Simulation summary

We ran HSEsol on MgCd$_{3}$Te$_{3}$S [Cm] and found that its atomic volume is 31 Å³ per atom.

When AuAsS [Cm] is calculated with optB88-vdW, the calculated band gap is 0.0 eV.

When Cd$_{3}$HgS$_{3}$Te [Pmm2] is calculated with r2SCANh, the calculated band gap is 1.0 eV.

We ran DFT (PBEsol) on NaMgVO$_{4}$ [Cmcm] (remark: without LO-TO splitting) and found that its highest-frequency Γ mode without LO–TO splitting is 933 cm-1.

When HfScSi [Ima2] is calculated with HSE06 hybrid DFT, the formation energy per atom is -0.7 eV atom⁻¹.

When Cs$_{2}$ZnSnTe$_{4}$ [I$\bar{4}$2m] is calculated with WC, the calculated band gap is 0.9 eV.

We ran DFT (PBEsol) on TaZnAl [P4/nmm] (at the lattice parameters of TaAuAl) and found that its phonon contribution to the basal-plane electrical resistivity at room temperature is 20.77 μΩ cm, its phonon-limited resistivity along the c axis at room temperature is 46.66 μΩ cm, its λ$_{e}$-ph is 0.524 and its conduction-electron mean free path at room temperature is 5.113 nm.

We ran MACE-MPA-0 (machine-learned potential) on L12 TiIr$_{3}$ (under biaxial strain of +2% in the (111) plane) and found that its E$_{strained}$ − E$_{unstrained}$ is 22.09 meV per atom and its average of the two in-plane principal stresses (tension taken as positive) is 11.52 GPa.

We ran DFT (PBEsol) on GeSi$_{4}$C [Imm2] (at the lattice parameters of SnSi$_{4}$C) and found that its electronic density of states near the Fermi level (within about 0.2 eV) is 0.137 states/eV per atom.

We ran MACE-MPA-0 (machine-learned potential) on D022 TaAl3 [I4/mmm] and found that its atomic volume is 15 Å³ per atom. Measurements on it find a volume of 15.75 Å³/atom (293 K, diffraction).

When ScHfZnCd [P4mm] is calculated with HSE06 hybrid DFT, the electronic density of states near the Fermi level (within about 0.2 eV) is 0.511 states/eV per atom and the avg. Fermi velocity v$_{F}$ is 3.924 10⁵ m/s.

We ran DFT (PBEsol) on InAl$_{3}$As$_{2}$Sb$_{2}$ [R3m] (under biaxial strain of +1.5% in the (0001) plane) and found that its E$_{strained}$ − E$_{unstrained}$ is 4.518 meV per atom and its average of the two in-plane principal stresses (tension taken as positive) is 1.732 GPa.

We ran WC on Pb5S4Te [R-3m] (+1% biaxial strain in the (11-20) plane) and found that its calculated band gap is 0.4 eV.

We ran DD-r2SCANH on RaBaSrSe$_{3}$ [C2/m] and found that its calculated band gap is 3.6 eV.

We ran HSE06 hybrid DFT on YZrCu$_{2}$Al$_{2}$ [P$\bar{6}$m2] (at the lattice parameters of YZrCu$_{2}$Ga$_{2}$) and found that its lowest optical phonon frequency at Γ (imaginary shown as negative) is 94.46 cm-1.

When CuZn$_{3}$Te$_{4}$ [P$\bar{4}$3m] (under biaxial strain of +2% in the (110) plane) is calculated with TM (remark: doubtful: the k-mesh, or the interpolation on it, may be too coarse), the electronic density of states near the Fermi level (within about 0.2 eV) is 0.500 states/eV per atom.

We ran PET-MAD-S 1.6 (machine-learned potential) on triclinic InAsSSe3 [P1] and found that its formation energy per atom is -0.3 eV atom⁻¹.

When Zn2SnTe2Se2 [P2] (at 6 GPa) is calculated with PET-MAD-S 1.6 (machine-learned potential) (remark: without LO-TO splitting), the highest-frequency Γ mode without LO–TO splitting is 242 cm-1.

We ran r2SCAN meta-GGA on HfCoV2Ge2 [I4mm] and found that its atomic volume is 15 Å³ per atom.

We ran OFR2 on Hf$_{2}$Mn$_{3}$Fe [R$\bar{3}$m] and found that its net spin moment is 0.6 μ_B/atom.

We ran HSE06 hybrid DFT on SiGe9 [I-4m2] (-1.6% uniaxial strain along [110]) and found that its calculated min. direct gap is 0.949 eV, its E$_{strained}$ − E$_{unstrained}$ is 1.933 meV per atom and its uniaxial stress (tension positive) is -1.698 GPa.

We ran GLLB-SC on CaCd2Sb2 [P-3m1] (at 8 GPa) and found that its calculated band gap is 0.7 eV.

When SrLaIr [Cmcm] is calculated with MACE-MPA-0 (machine-learned potential), the lowest optical phonon frequency at Γ (imaginary shown as negative) is 24.64 cm-1.

When IrIn$_{6}$ [P4/mmm] is calculated with DFT (PBEsol), the lowest optical phonon frequency at Γ (imaginary shown as negative) is 32.20 cm-1.

When ordered Sc$_{0.5}$In$_{0.5}$N [P3m1] (under an applied pressure of 12 GPa) is calculated with PET-OMat-S (machine-learned potential), the atomic volume is 13 Å³ per atom.

We ran r2SCAN meta-GGA on SrCa$_{2}$Se$_{3}$ [Immm] and found that its atomic volume is 28 Å³ per atom.

When NaHgSbTe$_{4}$ [I$\bar{4}$] is calculated with r2SCAN meta-GGA, the lowest optical phonon frequency at Γ (imaginary shown as negative) is 19.24 cm-1.

When RuRh$_{2}$Al$_{3}$ [P4/mmm] (at the lattice parameters of RuCo$_{2}$Al$_{3}$) is calculated with AM05, the electronic density of states near the Fermi level (within about 0.2 eV) is 0.239 states/eV per atom.

We ran SevenNet-l3i5 (machine-learned potential) on MgCN$_{2}$ [P6$_{3}$/mmc] (-3.6% [1$\bar{1}$00] uniaxial strain) and found that its atomic volume is 11 Å³ per atom.

When InSb-IV [Cmcm] (-1.2% [001] uniaxial strain) is calculated with DFT (PBEsol) (remark: without LO-TO splitting), the highest-frequency Γ mode without LO–TO splitting is 133 cm-1. Measurements on unstrained InSb (zinc blende, F-43m) find a highest zone-centre phonon of 180 cm⁻¹ (Raman spectroscopy).

We ran DFT (PBEsol) on Ba2ZnAl7 [P-4m2] (remark: doubtful) and found that its electronic density of states near the Fermi level (within about 0.2 eV) is 0.312 states/eV per atom.

We ran r2SCAN+SOC on TaN [P-62m] and found that its atomic volume is 11 Å³ per atom. Experiment gives it a volume of 11.34 Å³/atom (diffraction).